* β-Mo2N: GGA-PBEsol D_calc 9.68 g/cc, E_compound − E_competing phases 16 meV/atom, N(EF) 0.75 per eV per atom [lab value: density 9.3 g/cm³ (β, tetragonal)]
* Al4TiO8 (aluminum titanium oxide) (space group C2/m, monoclinic): r²SCAN net magnetic moment μ 0.00 μ_B/atom
* Cs2CoF6 (cesium cobalt fluoride) (space group Fm-3m, cubic), (331) slab, spin-unpolarized: r²SCAN surface energy 0.17 J/m^2
* TiPd2Al3 (space group P-3m1): r²SCAN modulus of elasticity in shear 35 GPa, elastic modulus (E) 96 GPa
* Mg2Si2AsP3 (101) surface (space group C2, monoclinic): r²SCAN surface energy 0.87 J/m^2
* K2LiVO4 (potassium lithium vanadium oxide) (space group C2/m, monoclinic), (110) slab: r²SCAN ionization potential (IP) 5.13 eV
* Ni4TiGeO8 (space group F-43m), (110) surface: r²SCAN surface energy 1.72 J/m^2
* Li2MnWO6 (lithium manganese tungsten oxide) (space group R3, rhombohedral): r²SCANh computed VBM–CBM gap 2.66 eV
* CuCaSF (space group P4/nmm, tetragonal): r²SCAN+rVV10 modulus of elasticity in shear 43 GPa, elastic modulus (E) 111 GPa
* Co3CuN (space group Pm-3m): r²SCAN (remark: not an altermagnet) degree of spin polarisation of a current flowing in the best direction 0.00 %, maximal altermagnetic spin-splitting energy 0.00 eV, average altermagnetic spin splitting 0.000 eV
* Rh3Pb2Se2 (rhodium lead selenide) (space group R-3m, rhombohedral): r²SCAN net magnetic moment μ 0.00 μ_B/atom
* AlGa2AsSe3 (space group Cm, monoclinic): r²SCAN+rVV10 net magnetic moment μ 0.00 μ_B/atom
* orthorhombic GaFeO3 (space group Pna21, orthorhombic): r²SCAN modulus of elasticity in shear 76 GPa, elastic modulus (E) 201 GPa
* BeAlSiO5H (space group P21/c, monoclinic): r²SCAN atomic volume 8.7 Å3/atom [lab value: volume 8.67 Å³/atom (diffraction)]
* Ca5Ga2Sb6 (calcium gallium antimonide) (space group Pbam, orthorhombic): r²SCAN+rVV10 bulk elastic modulus 44 GPa [lab value: bulk modulus 40.9 GPa (speed of sound)]
* LaAg2Si2 (lanthanum silver silicide) (space group I4/mmm, tetragonal): GGA-PBEsol D_calc 7.15 g/cc, E_compound − E_competing phases -39 meV/atom, N(EF) 0.27 per eV per atom